We ran r2SCAN on Nd4GeSe3 [I4/mmm, #139] and found that its elongation of the equilibrium shape is 1.05, its flatness of the equilibrium shape is 1, its mean surface energy of the equilibrium shape is 0.63 J/m², its formation energy of a 5 nm particle is -1.771 eV per atom and its sphericity of the equilibrium shape is 0.81.
When Sn2NbAsP6O24 [R3, #146] is calculated with r2SCANh, the volume is 13.0 Å³/atom.
We ran r2SCAN+rVV10 on Tl2Se2S [Cmc2_1, #36] and found that its magnetic moment is 0.00 μB/atom.
We ran r2SCAN on the (010) surface of Ti5As3 [Pnma] and found that its surface energy is 1.26 J/m2.
When Sr2Pd2Bi3 [Cmcm, #63] is calculated with r2SCAN+rVV10, the energy of the cheapest swap of two unlike atoms is 0.25 eV.
We ran r2SCAN on YRhGa [Pnma, #62] and found that its shear modulus is 29 GPa and its Young's modulus is 81 GPa.
We ran the study of doping limits (r2SCAN+rVV10, against HSE06's band edges) on Be2GeSiP4 [I-4, #82] and found that its n-type doping limit below the conduction-band bottom is -0.37 eV and its p-type doping limit above the valence-band top is -0.09 eV.
When Ba3La8CuF32 [Cm, #8] is calculated with PBEsol, the volume is 15.5 Å³/atom.
We ran r2SCAN, against HSE06's band edges on a F interstitial defect in LAMOX [P1, #1] and found that its defect's donor level, below the conduction-band bottom is 2.58 eV, its defect's acceptor level, above the valence-band top is 1.57 eV and its defect's deepest level, from the nearer band edge is 1.57 eV.
When PrNiIn [P-62m] is calculated with r2SCAN (remark: 4f moments left out), the magnetic moment is 0.00 μB/atom.
When orthorhombic perovskite calcium zirconate is calculated with r2SCAN, the volume is 12.9 Å³/atom. Measurements on it find a volume of 12.87 Å³/atom (diffraction).
When actinium iodide [P6_3/mmc, #194] is calculated with r2SCAN+rVV10, the density is 4.76 g/cm³, the energy above competing phases is 172 meV/atom and the cohesive energy is 3.72 eV/atom.
When Sr3Rh2Sb3 [Cmcm, #63] is calculated with r2SCAN+rVV10, the volume is 26.3 Å³/atom.
When Ga2AlN3 [Imm2] is calculated with r2SCAN, the shear modulus is 119 GPa and the Young's modulus is 297 GPa.
When a vacant S site in IrSbS [Pca2_1, #29] is calculated with r2SCAN, against HSE06's band edges, the defect's donor level, below the conduction-band bottom is 1.24 eV and the defect's deepest level, from the nearer band edge is 0.58 eV.
We ran r2SCAN+rVV10 on MgHgSe2 [I-42d] and found that its bulk modulus is 52 GPa.